Benchmark for Bi2GeO5 (Pnma)

Volume. Calculations give 13.92 Å³/atom with r2SCAN+rVV10 and 15.01 Å³/atom with r²SCAN. Measurements give 13.78 Å³/atom (diffraction).